DFT results

PBEsol predicts that GaIn$_{2}$Sb$_{3}$ (space group P3m1) has a cell volume per atom of 32.4 A^3/atom.
LDA predicts that Bi$_{2}$Sb$_{4}$Se$_{6}$Te$_{3}$ (space group C2/m) has a cell volume per atom of 27.9 A^3/atom.
MEAM (force field) gives fcc titanium a cell volume per atom of 17.6 A^3/atom. When Ti (P63/mmc) is measured, the volume is 17.66 Å³/atom (diffraction).
PBE+D3(BJ) gives MoSeTe (space group P-3m1) a cell volume per atom of 21.8 A^3/atom.
rev-vdW-DF2 gives A7 elemental phosphorus a cell volume per atom of 16.1 A^3/atom. Experimentally, P (Cmce) has a volume of 19.03 Å³/atom (293 K, diffraction).
LDA predicts that Na$_{2}$Sb$_{2}$TeSe$_{3}$ (space group Pm) has a cell volume per atom of 25.7 A^3/atom.
MACE-MPA-0 (machine-learned potential) predicts that Zr$_{3}$Hf$_{2}$N$_{5}$ (space group C2/m) has a cell volume per atom of 12.0 A^3/atom.
r2SCAN predicts that Cr$_{3}$Nb$_{2}$TaN$_{6}$ (space group P31m) has a cell volume per atom of 11.9 A^3/atom.
PET-OMat-S (machine-learned potential) predicts that Ge$_{3}$Sn (space group C2/m) has a cell volume per atom of 27.1 A^3/atom.
PBEsol gives GaBi$_{3}$Br$_{3}$ (space group Pm-3m) a cell volume per atom of 31.4 A^3/atom.
PET-OMat-S (machine-learned potential) gives TiZrHf$_{2}$O$_{8}$ (space group C222) a cell volume per atom of 13.7 A^3/atom.
MACE-MPA-0+D3(BJ) (machine-learned potential) gives Hf$_{4}$S$_{5}$Se$_{3}$ (space group Cm) a cell volume per atom of 22.4 A^3/atom.
PET-OMAD-S (machine-learned potential) predicts that Sn$_{4}$CuAu$_{3}$ (space group C2/m) has a cell volume per atom of 21.4 A^3/atom.
PBE predicts that Co$_{2}$Ta$_{9}$S$_{6}$ (space group P-62m) has a cell volume per atom of 18.0 A^3/atom.
PBEsol predicts that NiPtGe$_{2}$ (space group P2$_{1}$/m) has a cell volume per atom of 14.7 A^3/atom.
PBEsol predicts that TaSiAs (space group P4/nmm) has a cell volume per atom of 15.9 A^3/atom. Experimentally, it has a volume of 16.03 Å³/atom (diffraction).
r2SCAN gives cubic gallium(III) antimonide a cell volume per atom of 28.8 A^3/atom.
PBE+D3(BJ) predicts that MoNbO$_{4}$ (space group P1) has a cell volume per atom of 11.8 A^3/atom.
CHGNet 0.3.0 (machine-learned potential) predicts that MnBiFeRuO6 (space group R3) (remark: not the ground state) has a cell volume per atom of 12.0 A^3/atom.
PBEsol predicts that ZrTiGeSi$_{3}$ (space group C222) has a cell volume per atom of 15.5 A^3/atom.
PET-OMat-S (machine-learned potential) predicts that zinc-blende aluminum monophosphide (space group F-43m) has a cell volume per atom of 20.9 A^3/atom.
PET-OMat-S (machine-learned potential) predicts that Si4Ge3C (space group P-43m) has a cell volume per atom of 18.4 A^3/atom.
PBE predicts that Nb3WO8 (space group C2/m) has a cell volume per atom of 11.8 A^3/atom.
PBEsol gives Ge$_{5}$C (space group I-4m2) a cell volume per atom of 18.9 A^3/atom.